{"formula": "V-Mo-Cr compound V₂MoCr", "sg": "Fm3̄m", "case": "(110) slab, thickness t = 10.5 Å", "xc": "MS0", "WF [eV]": 4.7}
{"formula": "Po1 Ti1(112̄0) surface", "sg": "P6₃/mmc", "case": "thickness t = 9.3 Å", "xc": "r2SCAN", "WF [eV]": 3.8}
{"formula": "Au-Ga compound AuGa", "sg": "P6₃/mmc", "case": "(101̄0) slab, thickness t = 10.0 Å", "xc": "HSEsol", "WF [eV]": 4.2}
{"formula": "Pd(111) surface", "sg": "Fm3̄m", "case": "thickness t = 17.9 Å", "xc": "r2SCAN", "WF [eV]": 5.3, "lab value": "work function 5.44 eV ((111) face)"}
{"formula": "S1 Sb2 W1(110) surface", "sg": "C2/m", "case": "thickness t = 15.6 Å", "xc": "N12", "WF [eV]": 4.1}
{"formula": "Mg-Rh-Al compound Mg₂Rh₂Al", "sg": "P4/mbm", "case": "(100) slab, thickness t = 9.4 Å", "xc": "r2SCAN", "WF [eV]": 3.7}
{"formula": "La₂BiTe (lanthanum bismuth telluride)", "sg": "I4₁/amd", "case": "(110) slab, thickness t = 9.2 Å", "xc": "optPBE-vdW", "WF [eV]": 3.4}
{"formula": "HfTa₄Si₃ (hafnium tantalum silicide)", "sg": "I4/mcm", "case": "(100) slab, thickness t = 10.0 Å", "xc": "WC", "WF [eV]": 4.3}
{"formula": "I1 S1 Y1", "case": "Br incorporated on the S sublattice in a sheet, 1 of 12 replaced", "xc": "HSE06", "remark": "doubtful", "WF [eV]": 3.7}
{"formula": "Au2AgZn", "sg": "P4/mmm", "case": "(110) surface, 8.5 Å film", "xc": "SCAN+rVV10", "WF [eV]": 4.8}
{"formula": "Sr₂Au₂Sb (strontium gold antimonide)", "sg": "Immm", "case": "(100) slab, thickness t = 11.4 Å", "xc": "mBEEF", "WF [eV]": 3.2}
{"formula": "Sr-Co-Ga compound SrCo₂Ga₅", "sg": "Immm", "case": "(100) slab, thickness t = 5.9 Å", "xc": "r2SCAN+rVV10", "WF [eV]": 4.0}
{"formula": "HfTaSi", "sg": "I4/mmm", "case": "(001) surface, 14.5 Å film", "xc": "HSEsol", "WF [eV]": 3.3}
{"formula": "Ti₃Pt₂NiGe₃ (titanium platinum nickel germanide)", "sg": "Imm2", "case": "(100) slab, thickness t = 8.2 Å", "xc": "r2SCAN", "WF [eV]": 4.2}
{"formula": "Nb-Ir compound NbIr", "sg": "Pmma", "case": "(100) slab, thickness t = 20.5 Å", "xc": "rev-vdW-DF2", "WF [eV]": 4.6}
{"formula": "Mo-Ru-Al compound MoRu₄Al₃", "sg": "I4/mmm", "case": "(100) slab, thickness t = 6.4 Å", "xc": "r2SCAN", "WF [eV]": 4.9}
{"formula": "Mg4Au3As", "sg": "R-3m", "case": "(10-10) surface, 4.0 Å film", "xc": "PBEsol", "WF [eV]": 4.1}
{"formula": "Sc₄InSnC₂ (scandium indium tin carbide)", "sg": "P6̄m2", "case": "(112̄0) slab, thickness t = 8.3 Å", "xc": "AM05", "WF [eV]": 2.7}
{"formula": "Mg-Ni-In compound Mg₃Ni₂In₂", "sg": "R3̄m", "case": "(112̄0) slab, thickness t = 11.2 Å", "xc": "HSE06", "WF [eV]": 4.2}
{"formula": "InSnSb (indium tin antimonide)", "sg": "P3m1", "case": "(112̄0) slab, thickness t = 8.6 Å", "xc": "rMS-RPBEl", "WF [eV]": 4.1}
{"formula": "Nb₃Br₈ (niobium bromide)", "case": "neutral Nb vacancy defect in a sheet, simulation box of 33 atoms", "xc": "PBEsol", "remark": "doubtful", "WF [eV]": 4.6}
{"formula": "RuPt", "sg": "P-6m2", "case": "(11-20) surface, 6.9 Å film", "xc": "PBEsol", "WF [eV]": 5.1}
{"formula": "Ba-Cu-Al compound BaCu₂Al", "sg": "Pmmn", "case": "(010) slab, thickness t = 3.5 Å", "xc": "r2SCAN", "WF [eV]": 3.6}
{"formula": "Cu3Ge", "sg": "P63/mmc", "case": "(0001) surface, 12.5 Å film", "xc": "HSE06", "WF [eV]": 4.7, "lab value": "Cu3Ge (ε1, orthorhombic, Pmmn): work function 4.47 eV (film, epitaxial on c-plane sapphire, average, calibrated against HOPG, KPFM)"}